Calculated properties

HSE gives CsHg4Cl5 (cesium mercury chloride) (C2/m) a computed smallest valence-to-conduction band separation at the same k-point of 3.51 eV.
HSE gives Ti2VFe4Al (R-3m) a computed smallest valence-to-conduction band separation at the same k-point of 0.47 eV.
GGA-PBE gives Cs2Cu2HfTe4 (cesium copper hafnium telluride) (P4_2/mcm) a computed smallest valence-to-conduction band separation at the same k-point of 1.69 eV.
HSE gives TlI7 (thallium iodide) (P4/mbm) a computed smallest valence-to-conduction band separation at the same k-point of 1.53 eV.
HSE gives KCdInP2 (potassium cadmium indium phosphide) (I-4m2) a computed smallest valence-to-conduction band separation at the same k-point of 0.98 eV.
HSE gives HoAgSe2 (holmium silver selenide) (P-42_1m) (remark: 4f levels left out) a computed smallest valence-to-conduction band separation at the same k-point of 1.83 eV.
r²SCAN predicts that MnSc2GaO6 (manganese scandium gallium oxide) (P-6m2) has a computed smallest valence-to-conduction band separation at the same k-point of 1.11 eV.
HSE predicts that Li3La3Bi4 (I-43d) has a computed smallest valence-to-conduction band separation at the same k-point of 0.61 eV.
Experimentally, SiC (cubic, F-43m) has a smallest direct gap of 6.0 eV (300 K). HSE gives SiC (Cmc2_1) a computed smallest valence-to-conduction band separation at the same k-point of 3.83 eV.
HSE gives Ca3S2Br2 (R-3m) a computed smallest valence-to-conduction band separation at the same k-point of 4.91 eV.
r²SCAN predicts that LiCo(SO4)F (P-1) has a computed smallest valence-to-conduction band separation at the same k-point of 1.75 eV.
HSE predicts that Y5ScO9 (Cm) has a computed smallest valence-to-conduction band separation at the same k-point of 5.71 eV.
HSE predicts that NiO2 (nickel oxide) (Cmce) has a computed smallest valence-to-conduction band separation at the same k-point of 2.59 eV.
As measured, Ca3SiO (Pnma) has a band gap of 0.87 eV (powder, diffuse reflectance). HSE gives cubic antiperovskite Ca3SiO a computed smallest valence-to-conduction band separation at the same k-point of 0.46 eV.
r2SCAN+U+rVV10 predicts that Zn3MnO4 (zinc manganese oxide) (Pmc2_1) has a computed smallest valence-to-conduction band separation at the same k-point of 1.09 eV.
r2SCAN+U predicts that FeVSb2O8 (Imm2) has a computed smallest valence-to-conduction band separation at the same k-point of 0.81 eV.
When KTaO3 (Pm-3m) is measured, the smallest direct gap is 4.35 eV (single crystal, spectroscopic ellipsometry). r²SCAN predicts that pyrochlore KTaO3 has a computed smallest valence-to-conduction band separation at the same k-point of 4.16 eV.
HSE gives Nb3Cl7 (niobium chloride) (Cm) a computed smallest valence-to-conduction band separation at the same k-point of 1.08 eV.
r2SCAN+rVV10 predicts that Li3BN2 (C2/c) has a computed smallest valence-to-conduction band separation at the same k-point of 4.00 eV.
Experimentally, ZnRh2O4 (Fd-3m) has a band gap of 2.2 eV (spinel, approximate). HSE predicts that spinel ZnRh2O4 has a computed smallest valence-to-conduction band separation at the same k-point of 2.92 eV.
HSE gives RbCuTiTe3 (rubidium copper titanium telluride) (P2_1/m) a computed smallest valence-to-conduction band separation at the same k-point of 0.35 eV.
r2SCANh predicts that PbGaIO6 (P312) has a computed smallest valence-to-conduction band separation at the same k-point of 3.56 eV, a computed band gap including spin-orbit coupling of 3.10 eV, a D_calc of 6.69 g/cm3 and an energy relative to the most stable decomposition products of -39 meV per atom.
HSEsol predicts that ZrIBr2 (C2/m) has a computed smallest valence-to-conduction band separation at the same k-point of 1.37 eV, a D_calc of 4.70 g/cm3 and an energy relative to the most stable decomposition products of 34 meV per atom.
Measurements on ZnTe (F-43m) find a band gap of 2.28 eV (zincblende, 300 K) and a density of 5.51 g/cm³ (300 K). r2SCANh predicts that ZnTe (zinc telluride) (F-43m) has a computed smallest valence-to-conduction band separation at the same k-point of 2.34 eV, a D_calc of 5.61 g/cm3 and an energy relative to the most stable decomposition products of -428 meV per atom.